First-principles data

triclinic C<sub>17</sub>H<sub>22</sub>B<sub>10</sub> [P-1] was studied in HSE06+D3, where its a equals 6.817 angstrom, its unit-cell parameter b equals 11.69 angstrom, its unit-cell parameter c equals 12.68 angstrom, its density equals 1.232 g/cc, its mean NN distance equals 1.165 angstrom and its minimum first-shell distance around B equals 1.176 angstrom. As measured, C17H22B10 (P-1) has a = 6.971, b = 11.76, c = 12.98 Å (single crystal, 293 K, single-crystal X-ray diffraction, on the paper's own axes).
Within DFT-PBEsol, tetragonal La<sub>2</sub>RhNiB<sub>2</sub>N<sub>2</sub> [P-4m2] is found to have a formation enthalpy of -1.12 eV/atom.
Within DFT-r2SCAN, orthorhombic Sn<sub>3</sub>Si<sub>2</sub> [Imma] is found to have a formation enthalpy of 0.15 eV/atom.
cubic Cs<sub>2</sub>KRhCl<sub>6</sub> [Fm-3m] was studied in DFT-HSE06, where its strong optical absorption onset E<sub>onset</sub> at 10 μm⁻¹ equals 4.983 eV, its reflectivity at 589 nm equals 7.998 %, its 589 nm refractive index equals 1.789, its k at 589 nm equals 0.000, its 193 nm refractive index equals 2.552 and its k at 193 nm equals 0.319.
Within DFT-r2SCAN, CrB-type NbB (+0.75% biaxial strain in the (001) plane) is found to have an a of 3.321 angstrom, a unit-cell parameter b of 8.808 angstrom, a unit-cell parameter c of 3.154 angstrom, a density of 7.467 g/cc, a mean NN distance of 2.146 angstrom and a minimum first-shell distance around B of 1.876 angstrom. Experimentally, NbB (Cmcm) has a = 3.298, b = 8.724, c = 3.166 Å (diffraction, on the paper's own axes). Experimentally, unstrained NbB (Cmcm) has a density of 7.5 g/cm³ (theoretical (X-ray) density).
Within rVV10, cubic TiVFeCo [F-43m] (+1.6% biaxial strain in the (001) plane) is found to have a density of states within about 0.2 eV of the Fermi energy of 0.970 states/eV per atom, a mean magnitude of the group velocity on the Fermi surface of 2.236 10⁵ m/s, a spin polarization ratio near the Fermi energy of 63.11 % and a largest single-site spin moment (m<sub>max</sub>) of 1.095 Bohr magnetons.
Within rev-vdW-DF2, tetragonal TiCr<sub>5</sub>Tl<sub>2</sub> [P-4m2] is found to have a density of states within about 0.2 eV of the Fermi energy of 0.825 states/eV per atom.
Within DFT-PBEsol, monoclinic BaV<sub>3</sub>O<sub>8</sub> [C2/m] (on the lattice of CaV3O8) is found to have a magnetization M of 0.08 μB/atom.